DFT results

compound & space group & system & observed & functional & remark & electron affinity χ [eV] \\
\hline
ordered Sn$_{0.5}$Ge$_{0.5}$Se & Pmc2$_1$ & 2D slab, 2 layers & - & DFT (PBE) & doubtful & 3.94 \\
NaAlO$_2$ (sodium metaaluminate) & Pna2$_1$ & (010) facet, 3.5 Å film & - & SCAN & - & 2.53 \\
beta-indium monoselenide & - & 2D slab, 3 layers & InSe (layered, R3m): electron affinity 4.45 eV (few layers) & revTPSS & - & 4.63 \\
In2AlSbAs2 & P3m1 & (11-20) surface, 8.7 Å film & - & PBE+D3(BJ) & - & 3.95 \\
clausthalite (lead(II) selenide) & - & (110) facet, 8.6 Å film & PbSe (Fm-3m): electron affinity 4.2 eV & revPBE & - & 3.24 \\
SnCdTe$_2$(11-20) surface & R-3m & 4.5 Å film & - & DFT (PBE) & - & 4.09 \\
zinc-blende AlAs & F-43m & (110) surface, 6.1 Å film & AlAs (F-43m): electron affinity 3.5 eV (approximate value) & SCAN & - & 5.07 \\
Zn2SSe & P63mc & (10-10) surface, 16.8 Å film & - & PBE0@PBE & - & 3.24 \\
InGaO$_3$ II(10-10) surface & - & 5.8 Å film & - & HSE06@PBE & - & 4.74 \\
Al$_3$InP$_2$Sb$_2$(010) surface & Cm & 6.3 Å film & - & DFT (r2SCAN) & - & 4.84 \\
ScIn$_3$Te$_4$(100) surface & I-42m & 12.4 Å film & - & DFT (PBEsol) & - & 4.59 \\
HfSnS$_4$ & - & 2D slab & - & RPBE & - & 6.15 \\
ZrSnS$_4$ & - & 2D slab & - & RPBE & - & 6.15 \\
chalcopyrite MgSnAs$_2$(110) surface & - & 4.3 Å film & - & DFT (PBE) & - & 4.15 \\
Sr$_2$CaF$_6$(11-20) surface & P-3m1 & 7.9 Å film & - & DFT (LDA) & - & 1.16 \\
wurtzite AlN & P63mc & (10-10) surface, 8.1 Å film & AlN (wurtzite, P63mc): electron affinity 1.9 eV (298 K) & HSE06@PBE & - & 2.72 \\